{"compound": "Ca2Pd2Mg", "space_group": "Immm", "method": "PBEsol", "mean atomic volume [Å^3/atom]": 22.0}
{"compound": "YCo2P2", "space_group": "I4/mmm, #139", "system": "-1.6% biaxial strain in the (100) plane", "method": "PBEsol", "mean atomic volume [Å^3/atom]": 13.1}
{"compound": "Ti2AgAl3", "space_group": "P3m1", "method": "PET-OMAD-S (machine-learned potential)", "mean atomic volume [Å^3/atom]": 16.4}
{"compound": "BeCN2", "space_group": "I-42d, #122", "system": "at 12 GPa", "method": "r²SCAN", "mean atomic volume [Å^3/atom]": 8.4}
{"compound": "B2 YCd", "method": "SevenNet-l3i5 (machine-learned potential)", "mean atomic volume [Å^3/atom]": 26.6, "experiment": "volume 25.72 Å³/atom (diffraction)"}
{"compound": "La2YAlO6", "space_group": "R-3, #148", "method": "PBEsol", "mean atomic volume [Å^3/atom]": 12.9}
{"compound": "MgCd2ZnO4", "space_group": "Pm, #6", "method": "r²SCAN", "mean atomic volume [Å^3/atom]": 13.9}
{"compound": "CdPdAu6", "space_group": "I4/mmm, #139", "method": "MS0", "mean atomic volume [Å^3/atom]": 16.8}
{"compound": "AgPb2Br5", "space_group": "C2/c, #15", "system": "at 0.5 GPa", "method": "PBEsol", "mean atomic volume [Å^3/atom]": 27.9, "experiment": "AgPb2Br5 (C2/c) at ambient pressure: volume 29.22 Å³/atom (diffraction)"}
{"compound": "NbIrPb", "space_group": "F-43m, #216", "method": "r²SCAN", "mean atomic volume [Å^3/atom]": 20.8}
{"compound": "NaBiSSe", "space_group": "R3m, #160", "method": "PET-MAD-S 1.6 (machine-learned potential)", "mean atomic volume [Å^3/atom]": 25.5}
{"compound": "PbGe3Si", "space_group": "Imm2", "method": "r²SCAN", "mean atomic volume [Å^3/atom]": 25.4}
{"compound": "ordered Ge0.6Si0.4", "space_group": "R-3m, #166", "method": "GFN1-xTB (tight binding)", "mean atomic volume [Å^3/atom]": 23.3}
{"compound": "Pd2CuSn4", "space_group": "R-3m, #166", "system": "at 3 GPa", "method": "HISS", "mean atomic volume [Å^3/atom]": 20.0}
{"compound": "Ag2Pd3Zn", "space_group": "P4/mmm, #123", "method": "r²SCAN+SOC", "mean atomic volume [Å^3/atom]": 15.3}
{"compound": "Ti3W2", "space_group": "R-3m, #166", "method": "r²SCAN", "mean atomic volume [Å^3/atom]": 16.4}
{"compound": "Hf2N", "space_group": "P-3m1, #164", "method": "TM", "mean atomic volume [Å^3/atom]": 15.3}
{"compound": "ordered Ga0.5Al0.5Sb", "space_group": "R3m, #160", "system": "+2.4% biaxial strain in the (0001) plane", "method": "PBEsol", "mean atomic volume [Å^3/atom]": 29.8}
{"compound": "Mn", "space_group": "R-3m, #166", "system": "at 15 GPa", "method": "rev-vdW-DF2", "mean atomic volume [Å^3/atom]": 10.0, "experiment": "Mn (I-43m) at ambient pressure: volume 12.21 Å³/atom (298 K, diffraction)"}
{"compound": "LiScPtSn", "space_group": "F-43m, #216", "system": "+3% biaxial strain in the (001) plane", "method": "LDA", "mean atomic volume [Å^3/atom]": 16.7}
{"compound": "stannite-type Cu2ZnSiTe4", "method": "B3PW91", "mean atomic volume [Å^3/atom]": 27.0}
{"compound": "CaF2-type PtAl2", "system": "+2.4% uniaxial strain along [111]", "method": "r²SCAN", "mean atomic volume [Å^3/atom]": 17.3, "experiment": "unstrained PtAl2 (Fm-3m): volume 17.20 Å³/atom (diffraction)"}
{"compound": "SrSnS3", "space_group": "C2/m, #12", "method": "HSE06", "mean atomic volume [Å^3/atom]": 24.7}
{"compound": "Ag3Pd", "space_group": "I4/mmm", "method": "HSE06", "mean atomic volume [Å^3/atom]": 16.9}
{"compound": "ordered Zn0.5Hg0.5O", "space_group": "C2/c, #15", "system": "-1.5% biaxial strain in the (001) plane", "method": "optPBE-vdW", "mean atomic volume [Å^3/atom]": 13.9}
{"compound": "YSc3InN5", "space_group": "Imm2, #44", "method": "r²SCAN", "mean atomic volume [Å^3/atom]": 12.3}
{"compound": "KHCl2", "space_group": "I4/mcm, #140", "method": "LAK", "mean atomic volume [Å^3/atom]": 22.6}
{"compound": "Sc2HfPt2", "space_group": "P-3m1", "method": "BLYP", "mean atomic volume [Å^3/atom]": 21.4}
{"compound": "BaPdInZn2", "space_group": "I4mm", "method": "HSE06", "mean atomic volume [Å^3/atom]": 24.1}
{"compound": "Zn2AsBr", "space_group": "I-42d, #122", "method": "vdW-DF-C09", "mean atomic volume [Å^3/atom]": 25.2}
{"compound": "Hg3MgSSe3", "space_group": "Pm, #6", "method": "r²SCAN", "mean atomic volume [Å^3/atom]": 27.8}
{"compound": "wolframite-type ScNbO4", "method": "LDA", "mean atomic volume [Å^3/atom]": 11.1}